First-principles data

[PBEsol] α-cesium chloride, at 2 gigapascals: volume = 31.0 Å³/atom [experimental value: CsCl (Pm-3m) at ambient pressure: volume = 35.04 Å³/atom (diffraction)]
[PET-OMAD-S (machine-learned potential)] zirconium molybdenum nitride (ZrMoN2) (P-3m1): lowest optical phonon at the zone centre (negative if imaginary) = 146.0 cm⁻¹
[PBEsol] 2H-Si0.5Ge0.5: calculated band gap = 0.31 eV [experimental value: Si0.5Ge0.5 (alloy, amorphous): optical gap = 1.43 eV (film, hydrogenated a-Si,Ge:H, about 50 at.% Ge, magnetron sputtered, Tauc plot)]
[PBE] CoAl2Cu intermetallic (P-6m2): density of states within about 0.2 eV of the Fermi level = 0.547 states/eV per atom, mean Fermi velocity = 4.172 10⁵ m/s, spin polarisation near the Fermi level = -24.40 %, largest spin moment on one atom = 0.484 μB
[r2SCAN] tantalum niobium vanadium nitride (TaNb4VN6) (P-6), uniaxial strain ∥ [1-100]: -1%: lattice constant a = 5.145 Å, lattice constant c = 5.739 Å, density = 8.620 g/cm³, mean distance to the nearest neighbour = 2.067 Å, shortest distance from Nb to its first shell of neighbours = 2.029 Å, longest distance from Nb to its first shell of neighbours = 2.149 Å
[PBE] ordered MgS0.5Te0.5 (P3m1): density = 3.052 g/cm³, mean distance to the nearest neighbour = 2.555 Å, lattice constant a = 4.317 Å, lattice constant c = 7.019 Å, mean distance from the Mg site to its 4 nearest neighbours = 2.649 Å
[LDA] fcc indium: volume = 24.4 Å³/atom [experimental value: In (I4/mmm): volume = 26.14 Å³/atom (diffraction)]
[SevenNet-l3i5 (machine-learned potential)] TaW6 intermetallic (Fmmm), (010) in-plane biaxial strain of +1%: energy relative to the unstrained cell = 3.508 meV/atom, mean in-plane stress, positive in tension = 3.394 GPa
[r2SCAN] silicon diselenide (SiSe2) (I-42d): calculated band gap = 2.82 eV [experimental value: SiSe2 (phase not stated): band gap = 2.4 eV]
[PBE+D3(BJ)] ordered ScTe0.5Se0.5 (P3m1): formation energy = -1.26 eV/atom
[HSE06@PBE] barium aluminum zirconium oxide (BaAl2ZrO6) (R32), at 4 gigapascals: calculated band gap = 4.99 eV
[SevenNet-l3i5 (machine-learned potential)] manganese(II) telluride (MnTe) (P63/mmc), (0001) in-plane biaxial strain of +1% (remark: doubtful: it relaxed to a cell whose proportions differ from the given one's by over 8%): energy relative to the unstrained cell = 1.360 meV/atom, mean in-plane stress, positive in tension = 0.963 GPa
[PBEsol] titanium platinum silicide (TiPtSi2) (Pmmm): bulk modulus = 177 GPa
[TPSS] ReAl6 intermetallic (Cmcm), uniaxial [100] strain of +2.4%, laterally clamped: density of states within about 0.4 eV of the Fermi level = 0.244 states/eV per atom
[PBE] GeSn3O8 (C2/m): mean distance from the Sn site to its 6 nearest neighbours = 2.085 Å
[PBE] hafnium niobium aluminum carbide (Hf3Nb3Al6C10) (P3m1), at 10 gigapascals: volume = 11.1 Å³/atom
[PBE0] YScAl2N4 (Pmm2): calculated smallest direct gap = 2.802 eV
[PET-OMat-S (machine-learned potential)] rock-salt SnTe (Fm-3m), +1% biaxial strain in the (001) plane: volume = 33.5 Å³/atom [experimental value: unstrained SnTe (Fm-3m): volume = 31.55 Å³/atom (diffraction)]
[LDA] LiBr2F (P4/mmm) (remark: without LO-TO splitting): highest zone-center phonon = 280 cm-1
[AM05] ScTe (P63/mmc), +1% uniaxial strain along [0001]: energy relative to the unstrained cell = 0.386 meV/atom, uniaxial stress, positive in tension = 0.530 GPa
[PBE] LuF3 (Pm-3m) (remark: doubtful; without LO-TO splitting): highest zone-center phonon = 418 cm-1 [experimental value: LuF3 (Pnma): highest zone-centre phonon = 528 cm⁻¹ (295 K, polarized Raman)]
[PBE] ordered In0.75Al0.25Sb0.75As0.25 (Pmmm): formation energy = 0.01 eV/atom
[WC] fluorite-type CoSi2 (Fm-3m), +2.4% biaxial strain in the (001) plane, other dimensions held: calculated band gap = 0.00 eV
[rev-vdW-DF2] indium(III) bromide (InBr3) (P21/c): mean distance from the Br site to its first shell of neighbours = 2.576 Å
[PBE+D3] BiSbSeTe2 (C2/m), C2/m-type order, 67% pairs of dissimilar atoms: formation energy = -0.27 eV/atom
[revPBE+D3(BJ)] CuO4I (I-42m): volume = 14.4 Å³/atom
[rigid-ion Morse (force field)] ordered Ge0.5Si0.5O2 (Pmn21) (remark: without LO-TO splitting): highest zone-center phonon = 1003 cm-1
[PET-MAD-S 1.6 (machine-learned potential)] In2Ag3Sn2 intermetallic (C2/m), +1.5% [100]/[010] shear strain (remark: doubtful): energy relative to the unstrained cell = 0.142 meV/atom, shear stress = 0.137 GPa
[GLLB-SC] SrSi6N8 (Imm2): calculated band gap = 5.63 eV [experimental value: band gap = 3.6 eV (powder, diffuse reflectance edge)]
[PET-MAD-S 1.6 (machine-learned potential)] In2B2N3P (Cm): formation energy = -0.06 eV/atom
[PBEsol] ordered Ta0.75Nb0.25Ni2 (P3m1), +3% [0001]/[1-100] shear strain: density of states within about 0.4 eV of the Fermi level = 1.260 states/eV per atom, energy relative to the unstrained cell = 2.944 meV/atom, shear stress = 2.509 GPa
[PBEsol] sodium lithium copper oxide (NaLi2CuO2) (I4mm) (remark: doubtful): hole mass (harmonic mean over directions) = 2.268 m_e